Calculated properties

HSE06 hybrid DFT run on Ni₆Al₅Sn [Cmmm, No. 65] finished: computed band gap = 0.00 eV
DFT-LDA run on ordered Co₃PdSi₀.₅Ge₁.₅ [P3m1, No. 156] finished: computed band gap = 0.00 eV
HSE06 hybrid DFT run on Mg₃Y₄Ga [P4/mmm, No. 123], +4.5% isotropic strain within the (001) plane finished: computed band gap = 0.00 eV
HSE06+D3 run on C₆H₇NSe₃ [P2₁/m, No. 11] finished: computed band gap = 1.76 eV
vdW-DF-C09 run on Ti₅In₂ [C2/m, No. 12], -1% axial strain in the [001] direction finished: computed band gap = 0.00 eV
HSE12s+SOC run on SrIrNi [Imma], -0.8% uniaxial strain along [100] finished: computed band gap = 0.00 eV
DFT (PBEsol) run on C22H25Br2NO2S2Ge [P-1] finished: computed band gap = 1.65 eV
HSE06 hybrid DFT run on FeRu₃Al₁₂ [Amm2, No. 38], -2.25% isotropic strain within the (001) plane (remark: doubtful: the k-points may have missed a band edge, or a crossing of bands) finished: computed band gap = 0.30 eV
HSE06+D3 run on HfS3 [P21/m], +0.5% uniaxial strain along [010] finished: computed band gap = 1.96 eV; vs experiment: unstrained HfS3 (ZrSe3 type, P21/m): optical gap 1.95 eV (diffuse reflectance spectroscopy)
HSE06 hybrid DFT run on MgV₂P₂O₁₀ [C2/m, No. 12], +2% axial strain in the [010] direction finished: computed band gap = 3.68 eV
M05 run on Na₂InBiCl₆ [R3, No. 146], lattice fixed to that of Na₂InBiBr₆ finished: computed band gap = 4.82 eV
HSE06 hybrid DFT run on UCo₂Ni₂Sn [Imm2, No. 44], +3.6% isotropic strain within the (100) plane finished: computed band gap = 0.00 eV
DD-RSH-CAM run on ordered CuZn₀.₅Cd₀.₅GaS₃ [P1, No. 1], +1.2% isotropic strain within the (001) plane finished: computed band gap = 2.19 eV
HISS run on HfPdMn [I4mm, No. 107] finished: computed band gap = 0.00 eV
HSE06 hybrid DFT run on La₂NAs [P4/mmm, No. 123] (remark: doubtful: the gap is so narrow that the bands may be crossed or inverted) finished: computed band gap = 0.12 eV
AM05 run on AuZn₃ [Pmm2, No. 25] finished: computed band gap = 0.00 eV; vs experiment: AuZn3 (primitive cubic, Pm-3n): band gap 0 eV (a metal, no gap)
HSE06 hybrid DFT run on LiTiPtGa [P4̄3m, No. 215] finished: computed band gap = 0.00 eV
r2SCAN meta-GGA run on Pd₄AuIn [C2/m, No. 12], +1.6% (001) biaxial strain, out-of-plane dimension fixed finished: computed band gap = 0.00 eV
r2SCAN+SOC run on cadmium polonide (CdPo) [F4̄3m, No. 216] finished: computed band gap = 0.00 eV
r2SCAN meta-GGA run on Ti5W3CN3 [Imm2], at 4 GPa finished: computed band gap = 0.00 eV
r2SCAN meta-GGA run on Ba6MgPbO2 [Fm-3m], +2% biaxial strain in the (001) plane, other dimensions held finished: computed band gap = 0.00 eV
mBJ run on ordered Al₀.₆₂₅Ga₀.₃₇₅N [C222, No. 21] finished: computed band gap = 3.70 eV
HSE06@PBE run on In₃Ga₂AlP₆ [Pm, No. 6], [010], [100] shear strain component = +6.75% finished: computed band gap = 1.65 eV
DFT-LDA run on Cs₂SnH₅F [I4mm, No. 107] finished: computed band gap = 1.91 eV
HISS run on CH₅NSe₂ [Pc, No. 7], pressure: 4 GPa finished: computed band gap = 1.65 eV
CAM-B3LYP run on C₁₆H₁₁ClO [P1, No. 1], +1% isotropic strain within the (001) plane finished: computed band gap = 5.80 eV
HSE06 hybrid DFT run on rock-salt SnTe [Fm-3m], +1.5% uniaxial strain along [111], other dimensions held finished: computed band gap = 0.24 eV; vs experiment: unstrained SnTe (NaCl type, Fm-3m): band gap 0.18 eV (300 K)
HSE06 hybrid DFT run on CaCdOS [P63mc], +1.5% uniaxial strain along [0001], other dimensions held finished: computed band gap = 2.74 eV
DFT-LDA run on ordered CdS₀.₅Se₀.₅ [P3m1, No. 156], [112̄0], [11̄00] shear strain component = +1.12% finished: computed band gap = 0.53 eV
HSE06 hybrid DFT run on HfTi₂Zn₂Al₂ [C2/m, No. 12], +2.25% isotropic strain within the (001) plane finished: computed band gap = 0.00 eV
B1WC run on CuInTe2 [Pmn21] finished: computed band gap = 0.36 eV; vs experiment: CuInTe2 (I-42d): band gap 1.06 eV
HSE06 hybrid DFT run on ordered Zn₀.₅Cd₀.₅Se₂ [P2₁/c, No. 14], [001], [010] shear strain component = +6.75% finished: computed band gap = 1.48 eV